DFT results

monoclinic GeSiN<sub>2</sub>O (010) in Cc, 5.6 Å thick layer | DFT (PBEsol) | average nearest-neighbor distance: 1.676 angstrom | distance between the top and bottom atomic planes of the slab: 4.337 angstrom | closest atom–atom distance: 1.623 angstrom
NbMo3S8 in Pmm2 | PBE+D3(BJ) | average DOS within approximately ±0.4 eV of the Fermi level: 0.240 states/eV per atom
hexagonal MoP (10-10) in P6<sub>3</sub>/mmc, 8.3 Å thick layer | DFT (PBE) | average DOS within approximately ±0.2 eV of the Fermi level: 0.646 states/eV per atom
trigonal Zn<sub>6</sub>S<sub>5</sub>Se in P3m1, neutral missing zinc atom (site 4 of 6), 36-atom host supercell | PBE+D3(BJ) (remark: doubtful: the moment doesn't fit the electron count, so bands are partly filled on this k-mesh) | total spin magnetic moment of the cell: 1.284 μB | largest local spin magnetic moment μ<sub>spin</sub>: 0.235 μB
ScZr2CN2 in P3m1, neutral C vacancy, 24-atom cell | DFT (PBEsol) | average DOS within approximately ±0.4 eV of the Fermi level: 0.248 states/eV per atom
monoclinic Ti<sub>4</sub>ZrHfN<sub>6</sub> in C2/m, carbon-on-nitrogen substitution (next to 1 Hf, 3 Ti and 2 Zr), 8.33% C-doped | DFT (PBEsol) | average DOS within approximately ±0.4 eV of the Fermi level: 0.364 states/eV per atom
α-MgCl<sub>2</sub> in R-3m, freestanding sheet, 1L | PBE+D3(BJ) | electron affinity (EA): 2.1 eV
trigonal PtSnS<sub>2</sub>Se<sub>2</sub> in P3m1, neutral oxygen in an interstitial position, 24-atom host supercell | r2SCAN+D3(BJ) | largest atomic shift in the host crystal: 0.456 angstrom
rhombohedral BiSb in R3m | PBE0@PBE | calculated bandgap energy: 0.5 eV
orthorhombic Cu<sub>2</sub>GeTe<sub>3</sub> (100) in Imm2, 4.3 Å thick layer | DFT (r2SCAN) (remark: doubtful: it includes the strain energy of another functional's geometry) | E<sub>surf</sub>: 0.3 J/m2
As<sub>2</sub>S<sub>3</sub>, freestanding sheet | DFT (PBEsol) | hole effective mass m<sub>h</sub>* harmonically averaged over directions: 0.619 m_0
monoclinic HfSi<sub>2</sub>N<sub>4</sub> in Pm, gallium-on-silicon substitution (site 4 of 4), 25% Ga-doped | mBJ | total spin magnetic moment of the cell: 1 μB | largest local spin magnetic moment μ<sub>spin</sub>: 0.483 μB
BiSbSeTe2 in C2/m, sheet, 3 layers | PBE+D3(BJ) | average nearest-neighbor distance: 2.990 angstrom | thickness between the outermost atoms: 26.89 angstrom | average spacing between neighboring layers: 9.873 angstrom
rhombohedral PbBaS<sub>2</sub> in R-3m | DFT (PBEsol) | C33: 76.64 GPa | C44: 41.40 GPa
Co2HfSi2 in I4/mmm, (100) surface, 5.5 Å film | DFT (PBEsol) | E<sub>surf</sub>: 2.9 J/m2
GaAlP2 in R3m, Zn substituting for Al, 1 in 7 | DFT (PBE) | substitutional energy: 1.5 eV
tetragonal ordered InTe<sub>0.5</sub>Se<sub>0.5</sub> in P4/mmm, neutral native selenium interstitial, 32-atom cell, chemical potentials of the pure elements | DFT (LDA) (remark: doubtful: it includes the strain energy of another functional's geometry) | defect formation energy: -0.2 eV
HfTiMo2Si4 in Pm | DFT (PBEsol) | average DOS within approximately ±0.4 eV of the Fermi level: 0.660 states/eV per atom
PbHfO3 in Pbam, Sb substituting for Pb (4-fold site), 1 in 8 | SevenNet-l3i5 (machine-learned potential) | substitutional energy: 1.1 eV
trigonal Al<sub>3</sub>Ni<sub>2</sub>Ti (10-10) in P-3m1, 7.2 Å thick layer | DFT (PBE) | electron work function: 4.2 eV
rhombohedral CoFeSc<sub>2</sub>O<sub>6</sub> in R3 | PBEsol+U | total magnetic moment per atom: 0.7 μB per atom
ordered FeS<sub>0.5</sub>Se<sub>0.5</sub>, freestanding sheet | DFT (PBEsol) (remark: doubtful) | electron work function: 4.8 eV
MoWS4, sheet | revPBE | electron affinity (EA): 3.8 eV
columbite-type SnO<sub>2</sub> (001), 5.2 Å thick layer | DFT (r2SCAN) | calculated bandgap energy: 1.5 eV [measured: SnO2 (Pbcn): band gap 3.74 eV (film, optical transmission)]
Rb4PtPdC4 in P-3m1, (11-20) surface, 5.3 Å film | DFT (PBEsol) | E<sub>surf</sub>: 0.2 J/m2
hexagonal Nb<sub>3</sub>TiC<sub>2</sub>N<sub>2</sub> in P-6m2 | DFT (r2SCAN) (remark: without LO-TO splitting) | highest Γ-point phonon frequency: 721 cm-1
monoclinic MoW<sub>2</sub>Si<sub>3</sub>Ge<sub>3</sub> in C2 | DFT (PBE) | atomic volume: 14 Å3/atom
LiB4Ge in Pmmm, neutral B vacancy (site 2 of 2), 24-atom cell | DFT (PBE) | mean radial displacement of the defect's first coordination shell (positive outward): 0.242 angstrom | largest atomic shift in the host crystal: 0.264 angstrom
trigonal GeSi<sub>5</sub> (11-20) in P3m1, H-terminated 3.9 Å slab | r2SCAN+rVV10 | electron affinity (EA): 2.8 eV
In2AlGaSe2Te2 in Pm | PET-OMat-S+D3(BJ) (machine-learned potential) | bulk elastic modulus: 28 GPa
orthorhombic Sc<sub>2</sub>YN<sub>3</sub> (010) in Immm, 4.7 Å thick layer | DFT (PBE) | electron affinity (EA): 2.6 eV
monoclinic NiPdGe<sub>2</sub> (010) in P2<sub>1</sub>/m, 7.1 Å thick layer | DFT (PBE) | E<sub>surf</sub>: 1.2 J/m2